DFT results

Task: estimate the DFT-r2SCAN result for praseodymium stannate pyrochlore.
Answer: E_form -2.77 eV atom⁻¹

Task: estimate the r2SCAN+rVV10 result for TlInSe2 (thallium indium selenide) in No. 10.
Answer: E_form -0.63 eV atom⁻¹

Q: What does DFT-r2SCAN give for TiBeB in No. 187 (no spin)?
A: The E_form is -0.58 eV atom⁻¹.

Q: What does DFT-r2SCAN give for PON in P1?
A: The E_form is -1.26 eV atom⁻¹.
When PON (alloy, I-42d) is measured, the formation enthalpy is -371.7 kJ/mol (298 K, high-temperature solution calorimetry in sodium molybdate melt).

Q: What does DFT-r2SCAN give for LiScSn2 in No. 123?
A: The E_form is -0.51 eV atom⁻¹.

Task: estimate the DFT-r2SCAN result for TcRh2 in No. 194.
Answer: E_form -0.12 eV atom⁻¹

Task: estimate the DFT-r2SCAN result for Cu3Zr5Te12 in No. 10.
Answer: E_form -0.78 eV atom⁻¹

Task: estimate the DFT-r2SCAN result for CsKLiGaF6 in No. 129.
Answer: E_form -3.08 eV atom⁻¹

Q: What does DFT-r2SCAN give for AcAgCdSe3 in Cmcm?
A: The E_form is -1.18 eV atom⁻¹.

Q: What does DFT-r2SCAN give for Ca3Zn2Ga2 in No. 71?
A: The E_form is -0.43 eV atom⁻¹.

Q: What does DFT-HSE06 give for ScCr3Se4S2 in No. 2?
A: The E_form is -1.17 eV atom⁻¹.

Q: What does DFT-r2SCAN give for Mg7Pt2C in No. 139?
A: The E_form is -0.25 eV atom⁻¹.

Q: What does DFT-PBEsol give for Pd3HgPbS2 in No. 166?
A: The E_form is -0.39 eV atom⁻¹.

Q: What does r2SCAN+rVV10 give for KNa2NiSi3 in No. 63?
A: The E_form is -0.10 eV atom⁻¹.

Q: What does DFT-r2SCAN give for CsPd2Sb2 in No. 12?
A: The E_form is -0.57 eV atom⁻¹.

Q: What does r2SCAN+rVV10 give for PtInSn in F-43m?
A: The E_form is -0.56 eV atom⁻¹.

Task: estimate the DFT-PBEsol result for Hf3Mo2ReGe3 in Amm2.
Answer: E_form -0.53 eV atom⁻¹

Q: What does r2SCAN+rVV10 give for InS (indium(II) sulfide) in No. 12?
A: The E_form is -0.70 eV atom⁻¹.
In the lab, InS (Pnnm) shows a formation enthalpy of -33 kcal/mol (298 K).

Q: What does r2SCAN+rVV10 give for alpha-zirconium chloronitride?
A: The E_form is -2.13 eV atom⁻¹.

Task: estimate the DFT-r2SCAN result for La2ZnGe6 in No. 38.
Answer: E_form -0.43 eV atom⁻¹

Task: estimate the DFT-r2SCAN result for Na4AsH in No. 88.
Answer: E_form -0.40 eV atom⁻¹

Q: What does DFT-r2SCAN give for InSbO4 (indium antimonate) in No. 65?
A: The E_form is -1.70 eV atom⁻¹.

Q: What does r2SCAN+rVV10 give for Ba3PtTe2 in No. 71?
A: The E_form is -1.59 eV atom⁻¹.

Q: What does DFT-r2SCAN give for KNaAl2Si2O8 in P1?
A: The E_form is -2.99 eV atom⁻¹.

Task: estimate the DFT-r2SCAN result for NaHf3P4 in R-3m.
Answer: E_form -1.19 eV atom⁻¹

Q: What does DFT-r2SCAN give for Li2CuNbS4 in No. 111?
A: The E_form is -1.11 eV atom⁻¹.

Q: What does DFT-r2SCAN give for La4Ac2O6Te3 in No. 71?
A: The E_form is -3.29 eV atom⁻¹.

Q: What does DFT-r2SCAN give for cubic sodium tetrahydridoborate in No. 216?
A: The E_form is -0.37 eV atom⁻¹.
Experiment gives NaBH4 (Fm-3m) a formation enthalpy of -43.82 kcal/mol (298 K).

Q: What does DFT-r2SCAN give for Ni5O3(OH)4 in No. 5?
A: The E_form is -1.07 eV atom⁻¹.

Q: What does DFT-r2SCAN give for Li2PtSb in No. 216?
A: The E_form is -0.74 eV atom⁻¹.

Q: What does DFT-r2SCAN give for RbTlTiO3 in No. 63?
A: The E_form is -2.33 eV atom⁻¹.

Task: estimate the DFT-r2SCAN result for K2Hf(BO3)2 in No. 147.
Answer: E_form -2.83 eV atom⁻¹